DFT results

r2SCAN-L predicts that MoSiC2 [R3m] (remark: doubtful: it includes the strain energy of another functional's geometry) has an energy of formation of 0.22 eV/atom.
DFT (LDA) predicts that Pd3Ni3Ge2Si [P-62m] has a density of states within about 0.2 eV of the Fermi level of 0.286 states/eV per atom.
rVV10 predicts that SrCaCdI6 [P312] has an energy of formation of -1.65 eV/atom.
r2SCAN+rVV10 gives Ni2Ge [P63/mmc] a calculated band gap of 0.00 eV.
DFT (r2SCAN) predicts that γ-MgAgSb (remark: doubtful: differences from other cells or methods may come from unequal k-meshes, smearings or other settings) has a mean linear thermal expansion coefficient at 300 K of 17.35 10⁻⁶/K and a mean Grüneisen parameter at 300 K of 1.973. Measurements on it find a linear thermal expansion coefficient of 21 10⁻⁶/K (300 to 693 K, high-temperature powder X-ray diffraction).
r2SCAN+SOC gives MnIr2Al3 [P4/mmm] a density of states within about 0.2 eV of the Fermi level of 0.311 states/eV per atom, a largest spin moment on one atom of 2.507 μB and a largest orbital moment on one atom, in size of 0.044 μB.
DFT (r2SCAN) gives TaIrPtNi [I-4m2] a phonon-limited resistivity at 300 K of 15.8 μΩ cm.
GFN1-xTB (tight binding) gives Ru (uniaxial [0001] strain of +3%) (remark: without LO-TO splitting) a top optical phonon of 139 cm-1.
OFR2 predicts that Zr8LiPdAg2 [I4/mmm] (+4.5% [100]/[001] shear strain) has a calculated band gap of 0.00 eV.
rev-vdW-DF2 gives Sr2MgP2 [Cmc21] a mean electron mass of 0.19 m_e.
hybrid DFT (HSE06) gives ZnCd2Se3 [P3m1] (remark: without LO-TO splitting) a top optical phonon of 231 cm-1.
PET-MAD-S 1.6 (machine-learned potential) gives Hf2TiZr6Ag3 [Cmmm] a volume of 21.2 Å³/atom.